Computed values

At the DFT-PBE level, the (010) surface of HfZrSi2 (Pmc21) (10.6 Å film) shows a surface energy of 2.27 J m⁻².

According to HSE06@PBE, a neutral Ga-on-Al antisite in InGaAlP3 (P3m1) (24-atom cell) has a calculated largest spacing between adjacent energy levels near the Fermi level of 1.760 eV and a calculated HOMO-LUMO energy gap ΔEHL of 1.760 eV.

According to PET-OMat-S (machine-learned potential), a neutral missing P atom (V_P) in Nb2AsP (Imm2, orthorhombic) (36-atom cell, from the pure elements) has an energy of formation of 4.11 eV.

According to DFT-PBE, neutral antisite S on the Se sublattice (S_Se) in Pb4S2SeTe (R3m, rhombohedral) (under -2% of biaxial strain in the (0001) plane, 32-atom cell) has an average outward displacement of the defect's nearest neighbors of -0.056 Å and a maximum change in position of a host atom of 0.084 Å.

According to DFT-PBE, the (001) rock-salt hafnium monocarbide surface (Fm-3m, cubic) (7.0 Å film) has a density of states within about 0.2 eV of the Fermi energy of 0.165 states/eV per atom.

At the DFT (LDA) level, a freestanding sheet of SnGeSe2 (P2_1/m, monoclinic) (2 layers) shows a cleaving energy of 0.39 J m⁻².

At the DFT-PBEsol level, the (010) SnGeN2 surface (Ima2, orthorhombic) (11.5 Å film) shows a calculated minimum direct energy gap of 1.114 eV.

At the DFT (LDA) level, Si4GeC3 (P-43m) (remark: doubtful) shows a density of states within about 0.4 eV of the Fermi energy of 0.110 states/eV per atom.

According to DFT-PBE, a Ga-on-Si substitution (Ga_Si) (site 5 of 7) in Sn2Ge3Si7 (P3m1, trigonal) (1 in 21) has a density of states within about 0.4 eV of the Fermi energy of 0.083 states/eV per atom.

At the DFT-PBE level, NiO (R-3m) (under -3% of biaxial strain in the (0001) plane) shows a highest spin moment of any atom of 1.327 Bohr magnetons. When unstrained NiO (NaCl type, rhombohedrally distorted, R-3m) is measured, the ordered moment is 1.8 μB (for Ni).

At the DFT (LDA) level, the (100) GaSn surface (I-4m2, tetragonal) (8.3 Å film) shows a calculated band gap of 0.00 eV.

At the PET-MAD-S 1.6 (machine-learned potential) level, InGa2Sb3 (Imm2, orthorhombic) shows a Hill-averaged shear modulus GH of 25.57 GPa, a Hill Young's modulus EH of 64.56 GPa, a Voigt-Reuss-Hill Poisson ratio ν_VRH of 0.262, a hardness (Vickers, empirical estimate) of 3.861 GPa, a polycrystalline longitudinal elastic wave velocity vl of 3.778 km/s and a vt (polycrystal) of 2.145 km/s.

At the DFT-PBE level, a B-on-C substitution (B_C) in Ca2Si3C (R32, rhombohedral) (1 in 4) shows a density of states within about 0.4 eV of the Fermi energy of 0.255 states/eV per atom.

At the PET-OMat-S (machine-learned potential) level, the (010) HfTiSi2 surface (P2_1/m, monoclinic) (7.4 Å film) shows a surface energy of 1.84 J m⁻².

According to DFT-PBE, the (100) Pd2GeSi surface (Pmn2_1, orthorhombic) (3.5 Å film) has a mean nearest-neighbour (NN) spacing of 2.359 Å, a film thickness measured between the outermost atomic centers of 2.674 Å and a minimum distance between any two atoms of 2.307 Å.

According to DFT-PBEsol, Be4TeSe3 (P-43m) has a calculated largest spacing between adjacent energy levels near the Fermi level of 1.856 eV and a calculated HOMO-LUMO energy gap ΔEHL of 1.856 eV.

At the optB88-vdW level, the (11-20) MoRu surface (P-6m2, hexagonal) (5.5 Å film) shows a vacuum work function of 4.43 eV.

According to DFT-PBE, the (010) GaAl3N4 surface (Cm, monoclinic) (6.3 Å film) has a mean nearest-neighbour (NN) spacing of 1.839 Å, a film thickness measured between the outermost atomic centers of 4.812 Å and a minimum distance between any two atoms of 1.794 Å.

According to r²SCAN+rVV10, a Ge-on-B substitution (Ge_B) in a sheet of boron nitride (1 in 16) (remark: doubtful) has an electron affinity χ of 3.76 eV.

At the SCAN level, neutral H in an interstitial position (H_i) in zirconium chloronitride (R-3m, rhombohedral) (24-atom cell) shows a calculated largest spacing between adjacent energy levels near the Fermi level of 2.258 eV and a calculated HOMO-LUMO energy gap ΔEHL of 0.000 eV. When undoped ZrNCl (R-3m) is measured, the band gap is 3.0 eV.

According to rev-vdW-DF2, a sheet of 2H-MoTe2 (P63/mmc) (1 layer) has a cleaving energy of 0.37 J m⁻².

According to DFT-PBE, the (11-20) surface of HfWN2 (P-6m2) (5.9 Å film) has a vacuum work function of 4.12 eV.

According to DFT-r2SCAN, the (110) surface of TiTaO4 (I41md) (9.5 Å film) has a highest spin moment of any atom of 0.677 Bohr magnetons.

At the B3LYP level, tetragonal γ-lithium metaaluminate shows a calculated largest spacing between adjacent energy levels near the Fermi level of 6.782 eV and a calculated HOMO-LUMO energy gap ΔEHL of 6.782 eV.

At the WC level, the (11-20) surface of Sn2SbCl (R-3m) (9.0 Å film) shows a surface energy of 0.43 J m⁻².

According to DFT-PBEsol, a thin film exposing the (111) face of platinum (about 9 Å thick, with Ir for the outermost Pt) has a density of states within about 0.2 eV of the Fermi energy of 1.962 states/eV per atom.

According to HSE06@PBE, the (11-20) high-pressure rhombohedral KO3Cl surface (8.6 Å film) has a valence band maximum below the vacuum level of 7.54 eV.

At the DFT-PBEsol level, a Sc-on-Zr substitution (Sc_Zr) (next to 2 C and 4 N) in Zr2CN (P4/mmm, tetragonal) (1 in 16) shows a density of states within about 0.4 eV of the Fermi energy of 0.220 states/eV per atom.

According to EAM (force field), TiCuAl4 (Amm2, orthorhombic) (remark: without LO-TO splitting) has a top zone-centre optical mode of 297 cm⁻¹.

At the DFT-PBEsol level, a neutral Ga-on-Nb antisite in Nb2GaC MAX phase (P63/mmc) (32-atom cell) shows an average outward displacement of the defect's nearest neighbors of -0.020 Å and a maximum change in position of a host atom of 0.046 Å.

At the DFT-PBEsol level, the (010) LaAu surface (Cmcm, orthorhombic) (5.7 Å film) shows a surface energy of 0.79 J m⁻².

At the DFT-PBE level, the (110) rock-salt caesium fluoride surface (Fm-3m, cubic) (10.5 Å film) (remark: doubtful: it includes the strain energy of another functional's geometry) shows a surface energy of 0.23 J m⁻².